Simulation summary

Crystal, Symmetry, System, Method, Remark, Result, experimental value
PS₂, "C2, #5", -, optPBE-vdW, -, V/N 24.4 Å^3/atom, -
Sr₃PbS₄, "P4/mmm, #123", on the lattice of BaSr3S4, HSE06, without LO-TO splitting, top zone-centre optical mode 233 cm⁻¹, -
Hg₂SrSi₂, "I4/mmm, #139", -, PET-OMAD-S (machine-learned potential), -, lowest zone-center optical phonon frequency (negative if imaginary) -40.45 cm⁻¹, -
Sb₄Se₄Br₃Cl, "P3m1, #156", -, rVV10, -, E_form -0.58 eV atom⁻¹, -
AuAg₃Fr₄S₄, "C2/m, #12", -, PBEsol, -, me* 0.34 m_e, -
TaWMo2P4, Pmm2, -, PET-MAD-S 1.6 (machine-learned potential), -, shear modulus (VRH average) 121.4 GPa; Young's modulus E in the Hill approximation 302.6 GPa; Poisson's ratio (Hill) 0.247; aggregate compressional wave velocity VP 6.144 km/s; polycrystalline transverse sound velocity 3.563 km/s; θD from the mean sound velocity 479.7 K, -
AuPt₂Hf₃, "P4/mmm, #123", -, PET-OMat-S (machine-learned potential), -, elastic constant C44 35.61 GPa; Poisson's ratio (Hill) 0.422; aggregate compressional wave velocity VP 3.481 km/s; polycrystalline transverse sound velocity 1.277 km/s; θD from the mean sound velocity 162.4 K, -
RbK2ScCl6, R-3, +1.5% uniaxial strain along [11-20], r2SCAN, -, lowest zone-center optical phonon frequency (negative if imaginary) 58.66 cm⁻¹; ⟨ε∞⟩ 2.441; long-wavelength index of refraction (isotropic average) 1.562, -
CrMgCl₆, "R-3, #148", -, MACE-MPA-0 (machine-learned potential), without LO-TO splitting, top zone-centre optical mode 296 cm⁻¹, -
tetragonal Ru₂Ge₃, -, at 12 GPa, PET-MAD-S 1.6 (machine-learned potential), -, lowest zone-center optical phonon frequency (negative if imaginary) 17.25 cm⁻¹, -
CrAgSe4, P2/m, -, r2SCAN, -, E_form -0.34 eV atom⁻¹, -
AlB₂P₂As, "Imm2, #44", "+1% biaxial strain in the (100) plane, other dimensions held", r2SCAN, -, elastic strain energy 2.958 meV atom⁻¹; mean in-plane normal stress in the tension-positive convention 3.197 GPa, -
Al₂Mo, "P4/mmm, #123", -, MACE-MPA-0 (machine-learned potential), -, E_form -0.06 eV atom⁻¹, -
CoFe₂, "Cmmm, #65", -, r2SCAN, -, lowest zone-center optical phonon frequency (negative if imaginary) 154.4 cm⁻¹, -
strontium pyroantimonate weberite, -, "-2.4% biaxial strain in the (001) plane, other dimensions held", r2SCAN, -, mean nearest-neighbour (NN) spacing 2.031 Å; d_min(O–first shell) 1.924 Å; distance from oxygen to the furthest atom in its first coordination sphere 1.992 Å, -
Mg₂FeH₆ (magnesium iron hydride), "Fm-3m, #225", -, PBEsol, without LO-TO splitting, top zone-centre optical mode 1924 cm⁻¹, highest zone-centre phonon = 1873 cm⁻¹ (Raman and inelastic neutron scattering)
Ag₂Sc₂Ba₂Te₅Se, "Amm2, #38", -, HSE06, -, theoretical band gap 1.15 eV, -
Zr₃C₂N, "P-3m1, #164", -, PBEsol, -, V/N 12.4 Å^3/atom, -
Ba5SSe4, Immm, -, rev-vdW-DF2, -, theoretical band gap 1.88 eV, -
CuPt-type GaInP₂, -, +1% biaxial strain in the (10-10) plane, HSE06, -, theoretical minimum vertical band gap 1.383 eV, "unstrained GaInP2 (R3m): band gap = 1.8 eV (spontaneously ordered sample, approximate value)"
SnPdBa, "P6₃/mmc, #194", -, LDA, -, V/N 28.5 Å^3/atom, -
Zn₂Be₂STe₃, "Pmm2, #25", -, r2SCAN, -, lowest zone-center optical phonon frequency (negative if imaginary) 51.38 cm⁻¹, -
Ag2ZnCl4, I-4, -, r2SCAN, without LO-TO splitting, top zone-centre optical mode 279 cm⁻¹, -
TiCa₆S₈, "Fm-3m, #225", -, r2SCAN, -, V/N 23.7 Å^3/atom, -
CsO₃ (cesium ozonide), "P2₁, #4", on the lattice of RbO3, MACE-MPA-0 (machine-learned potential), doubtful: it relaxed to a cell whose proportions differ from the given one's by over 8%; without LO-TO splitting, top zone-centre optical mode 955 cm⁻¹, -
Pd₃Zr, "Pm-3m, #221", -, PET-OMat-S (machine-learned potential), -, V/N 16.3 Å^3/atom, Pd3Zr (P63/mmc): volume = 15.74 Å³/atom (diffraction)
ThCaRb₂S₄, "P2/m, #10", -, LMBJ, -, directionally averaged hole effective mass (harmonic mean) 1.508 m_e, -
Ti2N2O, I4/mmm, -, PET-MAD-S 1.6 (machine-learned potential), -, B0 162 GPa, -
TiZrMg₂O₆, "C2/m, #12", -, r2SCAN, -, directionally averaged hole effective mass (harmonic mean) 1.123 m_e, -
Ga₂PbTe₄, "Cccm, #66", -, MS0, -, E_form -0.30 eV atom⁻¹, -
1T-vanadium diselenide, -, -, r2SCAN+D3(BJ), doubtful: the cell's symmetry or starting geometry may have kept it from a lower structure; without LO-TO splitting, top zone-centre optical mode 317 cm⁻¹, -
BiMgCa, "I4/mmm, #139", -, BEEF-vdW, -, N(E) within ~0.2 eV of EF 0.231 states/eV per atom; shear modulus (VRH average) 22.28 GPa; Young's modulus E in the Hill approximation 55.27 GPa; elastic constant C11 67.07 GPa; elastic constant C12 29.66 GPa; elastic constant C13 13.82 GPa, -